Computed values

| compound | symmetry | case | method | remark | result | observed |
|---|---|---|---|---|---|---|
| LiCu2VS4 | P-42m | - | r²SCAN | - | highest zone-centre vibration of the computed cell 480.3 cm⁻¹ | - |
| ReFe4 | I4/mmm | - | GGA-PBEsol | - | bulk modulus 242 GPa | - |
| SnGe4SSe4 | R3m | - | SevenNet-l3i5 (machine-learned potential) | without LO-TO splitting | highest zone-center phonon 255 cm⁻¹ | - |
| CuHg2BS4 | I-4 | uniaxial [100] strain of +1.5% | PET-OMat-S (machine-learned potential) | - | volume 19.7 Å³ per atom | - |
| GeSiO4 | Cmmm | (001) plane strained biaxially by -2% | GGA-PBEsol | - | lowest optical phonon at the zone centre (negative if imaginary) 175.2 cm⁻¹; mean lattice thermal conductivity at 300 K 58.24 W/(m K); mean lattice thermal conductivity at 300 K with a single isotope of each element 61.68 W/(m K) | - |
| RbNa2SbO4 | I-42m | - | r²SCAN | without LO-TO splitting | highest zone-center phonon 719 cm⁻¹ | - |
| PtIn2 | Fm-3m | - | SCAN+rVV10 | - | volume 21.1 Å³ per atom | volume 21.48 Å³/atom (diffraction) |
| PdPtF6 | R-3 | +0.5% uniaxial strain along [0001] | r²SCAN | - | density of states within about 0.2 eV of the Fermi level 1.096 states/eV per atom | - |